{"formula": "IrWO5", "sg": "#38", "case": "Vac_O (q = 0) (next to 2 W), 28-atom supercell", "xc": "r2SCAN+rVV10", "density of states within about 0.4 eV of the Fermi energy [states/eV per atom]": 0.314}
{"formula": "NiCu2", "sg": "#71", "xc": "DFT (PBEsol)", "remark": "doubtful", "density of states within about 0.4 eV of the Fermi energy [states/eV per atom]": 0.793}
{"formula": "TiSb2 (titanium diantimonide)", "sg": "#140", "case": "Ge_Sb, 1/16 substitution", "xc": "DFT (PBE)", "density of states within about 0.4 eV of the Fermi energy [states/eV per atom]": 0.407}
{"formula": "BeCo2Si", "sg": "#225", "xc": "DFT (PBEsol)", "remark": "doubtful", "density of states within about 0.4 eV of the Fermi energy [states/eV per atom]": 0.398}
{"formula": "rock-salt zirconium mononitride", "case": "As_N, 1/16 substitution", "xc": "DFT (PBE)", "density of states within about 0.4 eV of the Fermi energy [states/eV per atom]": 0.323}
{"formula": "MnCo2", "sg": "#164", "case": "Ni_Mn, 1/9 substitution", "xc": "WC", "density of states within about 0.4 eV of the Fermi energy [states/eV per atom]": 1.538}
{"formula": "ZrMoN2", "sg": "P-6", "case": "Pb substituting for Zr (3-fold site), 16.7% Pb", "xc": "vdW-DF-C09", "density of states within about 0.4 eV of the Fermi energy [states/eV per atom]": 0.373}
{"formula": "Mo", "sg": "Im-3m", "xc": "DFT (PBE)", "density of states within about 0.4 eV of the Fermi energy [states/eV per atom]": 0.650}
{"formula": "MnFeNi6", "sg": "Fm-3m", "case": "neutral Fe-on-Mn antisite, 32-atom cell", "xc": "DFT (PBEsol)", "density of states within about 0.4 eV of the Fermi energy [states/eV per atom]": 0.797, "spin polarization near the Fermi level [%]": -34.69, "total magnetization of the cell [Bohr magnetons]": 39.49, "largest local magnetic moment (spin contribution) [Bohr magnetons]": 3.110}
{"formula": "ZrNbO4", "sg": "P-4m2", "case": "neutral Nb vacancy, 24-atom cell", "xc": "DFT-LDA", "density of states within about 0.4 eV of the Fermi energy [states/eV per atom]": 0.248}
{"formula": "TaNb3N4", "sg": "Cm", "xc": "r2SCAN meta-GGA", "density of states within about 0.4 eV of the Fermi energy [states/eV per atom]": 0.110}
{"formula": "CoPdTe4", "sg": "#10", "case": "Vac_Pd (q = 0), 24-atom supercell", "xc": "r2SCAN meta-GGA", "density of states within about 0.4 eV of the Fermi energy [states/eV per atom]": 0.453}
{"formula": "ordered W0.875Mo0.125", "sg": "#200", "case": "Pb_Mo, doped with 25% lead", "xc": "DFT (PBE)", "density of states within about 0.4 eV of the Fermi energy [states/eV per atom]": 0.554}
{"formula": "fcc Ca", "sg": "Fm-3m", "xc": "DFT (PBE)", "density of states within about 0.4 eV of the Fermi energy [states/eV per atom]": 1.171, "G_VRH [GPa]": 8.94, "modulus of elasticity (Hill average) [GPa]": 22.89, "elastic modulus C11 [GPa]": 22.78, "elastic modulus C12 [GPa]": 14.60, "elastic modulus C44 [GPa]": 14.99, "lab value": "shear modulus = 7.85 GPa (0 K), Young's modulus = 19.6 GPa (α (Cu type, fcc), 348 K), C11 = 27.8 GPa (inelastic neutron scattering), C12 = 16 GPa (single crystal), C44 = 14 GPa (single crystal)"}
{"formula": "Pb2Ge5Si5", "sg": "P3m1", "xc": "DFT-LDA", "density of states within about 0.4 eV of the Fermi energy [states/eV per atom]": 0.077}
{"formula": "W3ReO12", "sg": "#123", "case": "N_O (site 2 of 5), 1/24 substitution", "xc": "r2SCAN meta-GGA", "density of states within about 0.4 eV of the Fermi energy [states/eV per atom]": 0.116}